Calculated properties

Compound & Symmetry & System & experiment & Functional & Remark & Theoretical band gap [eV] \\
\hline
tetragonal BaPt$_{2}$Zn$_{2}$ & I4/mmm, No. 139 & [100], [001] shear strain component = +1.12% & - & HSE06 & - & 0.0 \\
K3Ag3Sb2 & R-3m & - & - & WC & - & 1.2 \\
rhombohedral GdLaN$_{2}$ & R$\bar{3}$m, No. 166 & - & - & HSE06 & doubtful & 0.6 \\
orthorhombic Hf$_{4}$Sn$_{2}$Bi$_{3}$Sb$_{3}$ & Fmm2, No. 42 & - & - & HSE03 & - & 0.0 \\
marcasite-type ruthenium dinitride & - & - & - & SCAN+rVV10 & - & 0.0 \\
rhombohedral MgBi$_{2}$Te$_{4}$ & R$\bar{3}$m, No. 166 & - & - & HSE06+D3(BJ) & - & 0.9 \\
hexagonal GaTe & P63/mmc & +2.4% uniaxial strain along [1-100] & GaTe (P63/mmc): smallest direct gap = 1.45 eV (film, optical transmission) & r2SCAN & - & 0.4 \\
rhombohedral ZnPSe$_{3}$ & R$\bar{3}$, No. 148 & - & - & HSE06+D3 & - & 2.3 \\
monoclinic Zn$_{4}$S$_{2}$SeTe & C2/m, No. 12 & - & - & LDA & - & 0.0 \\
monoclinic K$_{4}$AuI$_{2}$Cl & P2/m, No. 10 & - & - & WC & - & 3.2 \\
orthorhombic Cd$_{4}$SeS$_{3}$ & Amm2, No. 38 & - & - & WC & - & 0.9 \\
rhombohedral Mg$_{2}$HgZn$_{2}$Te$_{5}$ & R3m, No. 160 & - & - & HSE06 & - & 1.4 \\
Ca8CoPt & Fm-3m & - & - & HSE06 & - & 0.0 \\
rhombohedral GaBAs$_{2}$ & R3m, No. 160 & external pressure of 7.5 GPa & - & M08-SO & - & 2.7 \\
monoclinic MoVSi$_{2}$ & P2/m, No. 10 & - & - & WC & - & 0.0 \\
monoclinic GeSi$_{3}$C$_{3}$Sn & Pm, No. 6 & - & - & HLE17 & - & 0.0 \\
rhombohedral SrVF$_{6}$ & R$\bar{3}$m, No. 166 & +2% equibiaxial strain in (11$\bar{2}$0) & - & r2SCAN & doubtful: the cells may differ in a second way, such as a distortion that only some of them made, so their differences needn't come from the stated change & 0.8 \\
rhombohedral Li$_{7}$TaO$_{6}$ & R3, No. 146 & -2.25% equibiaxial strain in (11$\bar{2}$0) & - & HSE06 & - & 6.1 \\
rhombohedral TiTeHI & R3m, No. 160 & cell parameters taken from TiSeHI & - & r2SCAN+D3(BJ) & - & 0.9 \\
CaRhSi & P4/nmm & - & - & HSE06 & - & 0.0 \\
YBiO4 & P2/c & - & - & WC & - & 0.8 \\
monoclinic Au$_{2}$N$_{2}$C$_{2}$SO & Pm, No. 6 & +2% equibiaxial strain in (001) & - & LDA & - & 1.8 \\
trigonal HfCrSi$_{2}$C$_{4}$ & P3m1, No. 156 & - & - & PBEsol & - & 0.0 \\
tetragonal KAuSe$_{2}$ & P4/mbm, No. 127 & -3% (100) biaxial strain, out-of-plane dimension fixed & - & HISS & - & 2.1 \\
trigonal Ti$_{3}$VC$_{2}$As$_{2}$ & P3m1, No. 156 & - & - & HSE06 & - & 0.0 \\
tetragonal CsRb$_{3}$Te$_{2}$ & P$\bar{4}$m2, No. 115 & - & - & HSEsol & - & 2.5 \\
MgPb2SnSe4 & C2/m & at 3 GPa & - & HSE06 & - & 0.5 \\
rhombohedral CdZn$_{3}$Se$_{4}$ & R3m, No. 160 & +2.4% equibiaxial strain in (11$\bar{2}$0) & CdZn3Se4 (alloy, F-43m): band gap = 2.46 eV (film, 15 K, photoluminescence) & GW (G0W0@r2SCAN) & - & 1.7 \\
tetragonal CsCd$_{4}$P$_{3}$ & P4/mmm, No. 123 & - & - & LDA & - & 0.3 \\
orthorhombic boron monoselenide & Fmm2, No. 42 & - & - & r2SCANh & - & 2.8 \\
hexagonal Ti$_{2}$Se & P6$_{3}$/mmc, No. 194 & cell parameters taken from Zr$_{2}$Se & - & HISS & - & 0.0 \\
monoclinic Cs$_{3}$RbCu$_{2}$P$_{2}$ & Pm, No. 6 & -2.4% equibiaxial strain in (100) & - & PBEsol & - & 0.8 \\